DFT results

According to PET-OMAD-S (machine-learned potential), AuAg2Zn [I4/mmm, tetragonal] has a bulk modulus K of 122 GPa.

At the r2SCAN+D3(BJ) level, ZnCdSn3O8 [Cm, monoclinic] shows a highest zone-center phonon frequency of the computed cell of 679.0 1/cm.

According to r2SCAN, SrSn5 [P6/mmm] (remark: without LO-TO splitting) has a highest-frequency Γ mode without LO–TO splitting of 145 1/cm.

According to PBEsol+SOC, PrMnSi [P4/nmm, tetragonal] (remark: doubtful) has a density of states within about 0.2 eV of the Fermi energy of 2.737 states/eV per atom, a largest local magnetic moment (spin contribution) of 1.890 μ_B and a maximum on-site orbital magnetic moment (absolute value) of 1.342 μ_B. In experiments on PrMnSi (Pmmn), the ordered moment is 2.86 μB (for Mn, 2 K, neutron powder diffraction).